DFT results

| compound | space group | system | theory | remark | ionization energy [eV] | expt. |
|---|---|---|---|---|---|---|
| ordered In0.2Ga0.8P | Cm | (0 1 0)-oriented surface, 5.8 Å film | LDA | - | 5.59 | - |
| InTe | R3m | sheet, 2 layers | revPBE+D3(BJ) | doubtful | 4.95 | - |
| Hf3SSe5 | Cm | sheet, 1 layer | rev-vdW-DF2 | - | 5.81 | - |
| LiSi2N3 | Cmc21 | (1 1 0)-oriented surface, 9.2 Å film | GGA-PBEsol | - | 5.58 | - |
| SnSSe | C2/m | sheet, 2 layers | r²SCAN | - | 6.40 | - |
| GeBrI | P3m1 | sheet, 1 layer | HSE06@PBE | doubtful | 6.46 | - |
| ordered Si0.5Ge0.5 | C2/m | (1 0 0)-oriented surface, 12.8 Å film, hydrogen-capped | AM05 | - | 4.40 | - |
| NaAlSSe | R3m | (11-20) surface, 9.0 Å film | PBE0@PBE | - | 5.83 | - |
| ZrS2 (zirconium disulfide) | P-3m1 | sheet, 1 layer | r²SCAN | - | 6.73 | ZrS2 (P-3m1): ionisation energy = 6.9 eV (single crystal, (001) face, photoemission threshold) |
| WMoSTe3 | C2/m | sheet, 2 layers | HSE | - | 5.44 | - |
| InB3P2Sb2 | R3m | (11-20)-oriented surface, 3.7 Å film | HSE03 | - | 5.32 | - |
| LaY3O6 | P3m1 | (11-20) surface, 5.6 Å film | HSE06+D3(BJ) | - | 4.77 | - |